First-principles data

AlH3 in R-3c, at 1.5 GPa by GGA-PBE → volume 8.1 Å³/atom [observed: AlH3 (Pnnm) at ambient pressure: volume 9.52 Å³/atom (293 K, diffraction)]
cadmoindite (In2CdS4) by GGA-PBE (remark: doubtful) → ε(0) 14.2 [observed: static permittivity 17]
talmessite (MgCa2H4As2O10) by MACE-MPA-0 (machine-learned potential) → B0 76 GPa
MoW in #67, (100) in-plane biaxial strain of +3% by r²SCAN → a-axis length 3.098 Å, b 4.614 Å, unit cell dimension c 9.217 Å, mass density 14.10 g/cm³, nearest-neighbor distance averaged over all atoms 2.776 Å, minimum distance from Mo to its nearest neighbors 2.776 Å